Computed values

Be2SiS4 (I-42m) by DFT (r2SCAN) => V/N 17.1 A^3/atom
Al4Mg3C4S (P63/mmc) by DFT (r2SCAN) => V/N 12.3 A^3/atom
ordered Mg0.5Zn0.5S (Cmmm) by hybrid DFT (HSE06) => V/N 22.4 A^3/atom
Sc2SeS2 (R-3m) by HSE06+D3 => V/N 21.3 A^3/atom
AlIrSi (Cmce) by DFT (r2SCAN) => V/N 14.9 A^3/atom
MoCrBiO6 (Pna21) by r2SCAN+U => V/N 12.1 A^3/atom
IrTaSi (F-43m) by hybrid DFT (HSE06) => V/N 17.1 A^3/atom [experiment: IrTaSi (Pnma): volume 14.64 Å³/atom (diffraction)]
VBa3KSb4 (P-43n) by DFT (r2SCAN) => V/N 40.0 A^3/atom
Ti2HfO6 (P21/c), non-spin-polarized by hybrid DFT (HSE06) => V/N 10.3 A^3/atom
RhAlSr2O6 (P63/mmc) by DFT (r2SCAN) => V/N 11.7 A^3/atom
NiF3 (C2/c) by r2SCAN+U => V/N 10.7 A^3/atom
TiNiP (Pnma) by DFT (r2SCAN) => V/N 12.3 A^3/atom
Cs2BeSnTe4 (Fddd) by r2SCAN+rVV10 => V/N 40.6 A^3/atom
ZrN2 (I4/mcm) by DFT (r2SCAN) => V/N 10.0 A^3/atom
In2La3Ca3 (R-3m) by DFT (r2SCAN) => V/N 33.1 A^3/atom
AlBa2LiS4 (P21/m) by DFT (r2SCAN) => V/N 25.0 A^3/atom
ReVFeSr3O9 (P63mc) by DFT (r2SCAN) => V/N 12.2 A^3/atom
PbSrO3 (R-3) by hybrid DFT (HSE06) => V/N 15.8 A^3/atom [experiment: PbSrO3 (Pnma): volume 14.54 Å³/atom (diffraction)]
InCuS2 (Cmmm) by DFT (r2SCAN) => V/N 22.3 A^3/atom [experiment: InCuS2 (I-42d): volume 21.20 Å³/atom (diffraction)]
Ba2Nb5O9 (P4/mmm) by r2SCAN+rVV10 => V/N 13.3 A^3/atom [experiment: volume 13.29 Å³/atom (diffraction)]
Fe15V4Ti5Si8 (F-43m) by DFT (r2SCAN) => V/N 11.4 A^3/atom
HfTi4Ta4W (P4/m), no spin by DFT (r2SCAN) => V/N 17.9 A^3/atom
TcTe2 (C2/m) by vdW-DF-cx => V/N 24.1 A^3/atom
Ge2AsTe (R-3m) by r2SCAN+rVV10 => V/N 22.2 A^3/atom